| Formula | Symmetry | System | Functional | Theoretical E_gap [eV] | lab value |
|---|---|---|---|---|---|
| Ga2Ge2O7 | C2/m | - | HSE12 | 5.03 | - |
| Au4Ag3Cd2 | C2/m, no. 12 | - | HSE | 0.00 | - |
| (11-20) ordered Cs0.5Na2.5Bi surface | P3m1, no. 156 | 13.6 Å thick film | N12-SX | 0.17 | - |
| (001) LaZrAs surface | P4/nmm, no. 129 | 8.2 Å thick film | HSE | 0.00 | - |
| RbAgO2 | Cmcm | (100) surface, 4.6 Å film | HISS | 3.65 | - |
| (110) MgYPt2 surface | Fm-3m, no. 225 | 4.7 Å thick film | r2SCAN+SOC | 0.00 | - |
| Au3SnBi3 | R-3 | - | HSE | 0.00 | - |
| MgYAu2 | P63/mmc | - | HSE | 0.00 | - |
| Bi2Te3 | Pnma, no. 62 | free-standing 2D crystal, 2-layer | r2SCAN+D3(BJ) | 1.05 | Bi2Te3 (rhombohedral tetradymite, R-3m): band gap 0.14 eV (film, 10 layers, 300 K, ARPES) |
| TiAg2Al | - | thin film exposing the (110) face, thickness of about 8 Å, with substitution of the outermost Ti by Ta | HSE | 0.00 | - |
| CdSb2 | P-3m1, no. 164 | - | vdW-DF3-opt1 | 0.00 | - |
| (10-10) Sc2RhGa3 surface | P6_3/mmc, no. 194 | 9.1 Å thick film | optB88-vdW | 0.00 | - |
| (11-20) TiIrGe surface | P-6m2, no. 187 | 6.4 Å thick film | v2-sregTM | 0.00 | bulk TiIrGe (Pnma): band gap 0 eV (a metal, no gap) |
| (110) CeAl surface | Cmcm, no. 63 | 8.6 Å thick film | PBEsol+SOC | 0.00 | - |
| TaMoIr3Co3 | Amm2, no. 38 | - | mTASK | 0.00 | - |
| (11-20) Co3NiCu2 surface | P-6m2, no. 187 | 4.9 Å thick film | HISS | 0.00 | - |
| ZrTaPtGe2 | Cm, no. 8 | - | LDA | 0.00 | - |
| (100) ordered Sc2S0.5Te2.5 surface | C2/m, no. 12 | 8.4 Å thick film | r²SCAN | 0.00 | - |
| (10-10) Sc4CoPd2Zn surface | R-3m, no. 166 | 6.6 Å thick film | GGA-PBEsol | 0.00 | - |
| (11-20) KZnP surface | P-6m2, no. 187 | 10.1 Å thick film | r2SCAN+rVV10 | 1.34 | - |
| FePtNi3 | Cm, no. 8 | - | PBEsol+DMFT | 0.00 | - |
| (11-20) Ru3RhPt2 surface | P3m1, no. 156 | 5.4 Å thick film | HSE03 | 0.00 | - |
| (001) SrLaAu3 surface | Cmcm, no. 63 | 9.1 Å thick film | HSE | 0.00 | - |
| (11-20) CuAl3 surface | R-3m, no. 166 | 4.2 Å thick film | LDA | 0.00 | - |
| NbMo2Se6 | Cm | - | rVV10 | 0.00 | - |
| HfPo | P63/mmc | (10-10) surface, 9.6 Å film | HSE | 0.00 | - |
| UO2Cl2 | R-3m | - | HSE06+D3(BJ) | 4.09 | - |
| EuZn2SiGe | Cmcm, no. 63 | - | GGA-PBEsol | 0.00 | - |
| In3Ga3SeTe5 | Cm | - | HSE06+D3 | 1.48 | - |
| Ca4Mg | P-42_1c, no. 114 | - | GGA-PBEsol | 0.00 | - |
| (110) ordered In0.5Ga0.5Sb surface | I-42d, no. 122 | 11.2 Å thick film | HSE | 1.06 | bulk In0.5Ga0.5Sb (alloy, F-43m): band gap 0.34 eV |
| In2Al2PSb3 | Cmm2 | - | rSCAN | 0.58 | - |